First-principles data

With DFT (PBE), we obtain for NbN (niobium nitride) in Fm-3m a volume of 11.0 Å³ per atom. As measured, it has a volume of 10.50 Å³/atom (diffraction). With PET-OMAD-S (machine-learned potential), we obtain for Bi3Sb in R3m a volume of 33.3 Å³ per atom.